DFT results

In3GaP3As (Cm) (+2.4% biaxial strain in the (001) plane) was studied in SOGGA (remark: doubtful: the gap is so narrow that the bands may be crossed or inverted), where its computed minimum direct band gap equals 0.107 eV.
Within DFT (LDA), InAlB2As4 (Pmm2) (remark: doubtful: the gap is so narrow that the bands may be crossed or inverted) is found to have a computed minimum direct band gap of 0.217 eV.
K2LiOCl (P4/mmm) was studied in HSE12s, where its computed minimum direct band gap equals 4.122 eV.
Al2PAs (P3m1) was studied in HISS, where its computed minimum direct band gap equals 3.115 eV.
Within DFT-HSE06, Pb4Cd2Se5Te (P-3m1) (biaxially strained by +0.75% in the (0001) plane) is found to have a computed minimum direct band gap of 0.879 eV, an E_strain of 0.795 meV atom⁻¹ and an avg. in-plane stress (+ = tension) of 0.606 GPa.
Within DFT-HSE06, CuAlF4 (I-4) (remark: doubtful: it relaxed to a cell whose proportions differ from the given one's by over 8%) is found to have a computed minimum direct band gap of 3.177 eV.
In experiments on unstrained CdSnO3 (ilmenite, R-3), the band gap is 3.07 eV. Within RS-DDH, ilmenite CdSnO3 (R-3) (-2.4% biaxial strain in the (10-10) plane) is found to have a computed minimum direct band gap of 3.470 eV.
CsLaTe2 (R3m) (ε_[11-20] = +1.2%, uniaxial) was studied in DSH, where its computed minimum direct band gap equals 3.354 eV.
Within DFT-r2SCAN, Ra2ZnF6 (P-3m1) is found to have a computed minimum direct band gap of 6.261 eV.
Within M06-SX, GaBP2 (P3m1) (+1% uniaxial strain along [1-100]) is found to have a computed minimum direct band gap of 1.800 eV.
In experiments on unstrained SiC (3C, F-43m), the smallest direct gap is 5.8 eV (X5v-X1c critical point transition, assigned with band calculation, reflectivity). Within DFT-HSE06, 8H-SiC (P63mc) (+3% uniaxial strain along [1-100]) is found to have a computed minimum direct band gap of 3.758 eV.
TeO3 (P6322) was studied in DFT-HSE06, where its computed minimum direct band gap equals 2.085 eV.
In2GaN3 (P-3m1) (ε_[0001] = -0.75%, uniaxial) was studied in AM05, where its computed minimum direct band gap equals 0.691 eV.
Within DFT (LDA), In3AlPAs3 (Pmm2) (under 2 GPa pressure) is found to have a computed minimum direct band gap of 0.462 eV.
Sc2In2YN5 (C2/m) was studied in DFT (LDA), where its computed minimum direct band gap equals 1.369 eV.
SiGeO4 (P1) (+0.5% biaxial strain in the (100) plane) was studied in r²SCANh, where its computed minimum direct band gap equals 6.163 eV.
BaPbW2O8 (I-4m2) was studied in N12, where its computed minimum direct band gap equals 4.635 eV.
Within CAM-B3LYP, AgBiF4 (I41/amd) is found to have a computed minimum direct band gap of 8.110 eV, a G_H of 23.32 GPa, a Hill Young's modulus E_H of 63.68 GPa, an elastic constant C11 of 108.3 GPa, an elastic constant C12 of 60.01 GPa and an elastic constant C13 of 59.48 GPa.
Within DFT-PBEsol, Ac2YTl3Te6 (C2/m) (+2% biaxial strain in the (010) plane) is found to have a computed minimum direct band gap of 1.445 eV.
In the lab, unstrained Cu2ZnSiS4 (wurtz-stannite, Pmn21) shows a smallest direct gap of 3.32 eV (300 K). wurtzite-kesterite Cu2ZnSiS4 (+2.4% equibiaxial strain in (100), other strain components zero) was studied in DD-r²SCANH, where its computed minimum direct band gap equals 3.042 eV.
Cd6HfO8 (Fm-3m) was studied in OFR2, where its computed minimum direct band gap equals 0.213 eV.
NaLuO2 (R3m) was studied in WC, where its computed minimum direct band gap equals 3.331 eV.
Within DFT-HSE06, CdSiSb2 (I-42d) is found to have a computed minimum direct band gap of 0.852 eV.
BeCd2S3 (I-4m2) was studied in revPBE0, where its computed minimum direct band gap equals 3.495 eV.
Ag2VPO6 (C2/m) (+2% equibiaxial strain in (010), other strain components zero) was studied in DFT (LDA), where its computed minimum direct band gap equals 1.932 eV.
Mg2C3 (C2/m) (biaxially strained by +1.5% in the (100) plane) was studied in DFT-HSE06, where its computed minimum direct band gap equals 2.865 eV, its E_strain equals 2.044 meV atom⁻¹ and its avg. in-plane stress (+ = tension) equals 1.966 GPa.
Na2SnGeCl6 (R3) (ε_[1-100] = -1%, uniaxial) was studied in PBEsol0, where its computed minimum direct band gap equals 5.341 eV.
Within evGW0@r²SCAN, MgHg2Zn3S6 (P3m1) (at 1 GPa) is found to have a computed minimum direct band gap of 1.981 eV.
Within CAM-B3LYP, YGaN2 (P-4m2) (ε_[100] = +0.5%, uniaxial) is found to have a computed minimum direct band gap of 5.847 eV.
B2NP (P-4m2) (+2.4% equibiaxial strain in (110), other strain components zero) was studied in HSEsol, where its computed minimum direct band gap equals 2.115 eV.
SrMg2Se3 (Immm) (constrained to the CaMg2Se3 lattice) was studied in DD-r²SCANH, where its computed minimum direct band gap equals 3.693 eV.
Experiment gives Bi2Se3 (quintuple-layer structure, R-3m) a band gap of 0.3 eV (ARPES). Within DFT (LDA), Bi2Se3 (P21/m) is found to have a computed minimum direct band gap of 0.564 eV.